{"compound": "AgFeO2", "space_group": "Cmcm", "system": "+3% uniaxial strain along [100], other dimensions held", "method": "r2SCAN+rVV10", "largest on-site spin moment [μB]": 3.922}
{"compound": "NiSb2O4", "space_group": "P42/mbc", "method": "GGA-PBE", "remark": "not the ground state", "largest on-site spin moment [μB]": 1.570}
{"compound": "Zr2Co12As7", "space_group": "P-6", "method": "GGA-PBE", "largest on-site spin moment [μB]": 1.010}
{"compound": "3R-LiTiS2", "space_group": "R-3m", "method": "PW91", "remark": "doubtful", "largest on-site spin moment [μB]": 0.001}
{"compound": "cubic LaFeO3", "space_group": "Pm-3m", "system": "at 6 GPa", "measured": "LaFeO3 (orthorhombic perovskite, Pnma) at ambient pressure: ordered moment 3.9 μB (for Fe)", "method": "LAK", "remark": "doubtful", "largest on-site spin moment [μB]": 4.063}
{"compound": "Li5Fe2Ir2O10", "space_group": "C2", "method": "PBE+U", "largest on-site spin moment [μB]": 4.240}
{"compound": "Mn2OSe", "space_group": "P-4m2", "system": "+2% biaxial strain in the (001) plane", "method": "rVV10+U", "largest on-site spin moment [μB]": 4.340}
{"compound": "VO", "space_group": "R-3m", "system": "+1% uniaxial strain along [0001], other dimensions held", "method": "GGA-PBE", "largest on-site spin moment [μB]": 1.909, "strain-induced change in total energy [meV per atom]": 0.521, "applied uniaxial stress (σ > 0 for tension) [GPa]": 2.213}
{"compound": "Li2Ag3MnF8", "space_group": "P1", "method": "PBE+U", "largest on-site spin moment [μB]": 3.850}
{"compound": "MnSi2O5", "space_group": "C2/c", "system": "spins alternating (001) planes", "method": "GGA-PBEsol", "largest on-site spin moment [μB]": 3.993, "energy referenced to the solution from a ferromagnetic initial guess [meV per Mn atom]": -13.66}
{"compound": "Li6V2O7", "space_group": "C2/m", "method": "PBE+U", "largest on-site spin moment [μB]": 0.980}
{"compound": "Mn3SiC", "space_group": "I4/mcm", "method": "GGA-PBE", "largest on-site spin moment [μB]": 1.830}
{"compound": "CdCr2Se4", "space_group": "Fd-3m", "system": "on the lattice of CuCr2Se4", "method": "GGA-PBE", "largest on-site spin moment [μB]": 2.724}
{"compound": "CdMnSeTe", "space_group": "Cm", "method": "HSE", "largest on-site spin moment [μB]": 4.289}
{"compound": "SrMnSbF", "space_group": "P4/nmm", "system": "+1.5% biaxial strain in the (001) plane", "method": "GGA-PBEsol", "largest on-site spin moment [μB]": 3.550, "strain-induced change in total energy [meV per atom]": 1.957, "average in-plane stress (σxx + σyy)/2 (tensile > 0) [GPa]": 1.060}
{"compound": "Ni3Ga9Si", "space_group": "P63/mmc", "method": "GGA-PBE", "largest on-site spin moment [μB]": 0.000}